Benchmark for B1 TiO

Volume. Experiment gives 9.89 Å³/atom (diffraction) and 9.11 Å³/atom (diffraction). Calculations give 10.16 Å³/atom with GFN1-xTB (tight binding), 9.661 Å³/atom with rSCAN, 9.54 Å³/atom with WC, 9.751 Å³/atom with mBEEF, 9.453 Å³/atom with DFT (PBEsol), 9.661 Å³/atom with MACE-MPA-0 (machine-learned potential), 9.78 Å³/atom with r²SCAN+rVV10, 9.89 Å³/atom with DFT (r2SCAN), 9.815 Å³/atom with PET-OMat-S (machine-learned potential), 9.733 Å³/atom with MS0, 9.836 Å³/atom with DFT (PBE) and 10.05 Å³/atom with LAK.

Density. In the lab it is 4.95 g/cm³ (fcc), 4.88 g/cm³ (cubic NaCl type) and 4.98 g/cm³ (B1, 298 K). Calculations give 5.611 g/cm³ with DFT (PBEsol), 5.36 g/cm³ with DFT (r2SCAN), 5.391 g/cm³ with DFT (PBE) and 5.42 g/cm³ with r²SCAN+rVV10.

Formation energy. Measurements give -519 kJ/mol, or -2.69 eV/atom (formation enthalpy, cubic, 298 K), -519.7 kJ/mol, or -2.693 eV/atom (formation enthalpy, cubic, 298 K), -517 kJ/mol, or -2.68 eV/atom (formation enthalpy, NaCl type) and -518.4 kJ/mol, or -2.6864 eV/atom (formation enthalpy, 298 K, nonstoichiometric compound). Calculations give -2.508 eV/atom with MACE-MPA-0 (machine-learned potential), -2.442 eV/atom with DFT (PBEsol), -2.512 eV/atom with DFT (r2SCAN), -2.579 eV/atom with r²SCAN+rVV10, -2.485 eV/atom with RPA@r²SCAN, -2.355 eV/atom with DFT (PBE), -2.417 eV/atom with LAK and -2.377 eV/atom with mBEEF.